DFT results

| Formula | Symmetry | Case | expt. | Theory | Remark | V/N [Å3/atom] |
|---|---|---|---|---|---|---|
| YLaO3 | P-6m2 | - | - | WC | - | 20.2 |
| Ag2B | P63/mmc | - | - | PBEsol | - | 13.7 |
| B2 CsI | - | pressure: 1 GPa | CsI (Pm-3m) at ambient pressure: volume = 47.62 Å³/atom (diffraction) | r2SCAN | - | 45.8 |
| Si | Ia-3 | -0.8% biaxial strain in the (001) plane | unstrained Si (Ia-3): volume = 18.26 Å³/atom (diffraction) | PET-MAD-S 1.6 (machine-learned potential) | - | 18.1 |
| InPt3 | R-3m | - | InPt3 (Pm-3m): volume = 15.86 Å³/atom (diffraction) | MS-PBEl | - | 15.9 |
| Sn5SSe3Te | R3m | - | - | HISS | - | 28.4 |
| TiCo4Ga | F-43m | - | - | mBEEF | doubtful | 12.0 |
| InNb3 | Cmcm | - | InNb3 (Pm-3n): volume = 18.64 Å³/atom (diffraction) | PBEsol | - | 18.2 |
| Mo4HfSe10 | P-3m1 | - | - | r²SCAN+rVV10 | - | 21.2 |
| ZnTe | - | +1.2% [001] uniaxial strain | unstrained ZnTe (F-43m): volume = 28.22 Å³/atom (diffraction) | PET-OMat-S (machine-learned potential) | - | 29.6 |
| Ti2TaWN4 | I4/mmm | - | - | PBEsol | - | 9.8 |
| InTlSeCl6 | I-4 | - | - | PBEsol | - | 25.7 |
| AlInLi2S4 | I-42m | - | - | r²SCAN50 | - | 20.6 |
| FePtNi10 | C2/m | -0.8% uniaxial strain along [010] | - | PBEsol | - | 10.9 |
| Nb3TaSe2 | P4mm | - | - | vdW-DF-cx | - | 18.4 |
| NaS | R3m | - | NaS (R-3m): volume = 26.23 Å³/atom (diffraction) | r2SCAN | - | 22.3 |
| MgLiCsS2 | I-4m2 | - | - | PBE0 | - | 24.9 |
| AuKCsP | P2_1/m | pressure: 2 GPa | - | PET-OMAD-S (machine-learned potential) | - | 27.9 |
| Ag4SnSb | P4/mmm | +1% biaxial strain in the (110) plane | - | OFR2 | - | 19.9 |
| SnNi8 | I4/mmm | +3% (001) biaxial strain | - | HSE06 | doubtful: the cell isn't fully relaxed | 12.4 |
| SnLiAs | R-3m | -2% (10-10) biaxial strain | - | LAK | - | 23.7 |
| MnCd3Se4 | P-42m | - | - | MACE-MPA-0 (machine-learned potential) | - | 29.1 |
| CoTlF6 | R-3 | - | - | r2SCAN | - | 13.4 |
| InCr2B2 | Cmmm | - | - | LDA | - | 10.3 |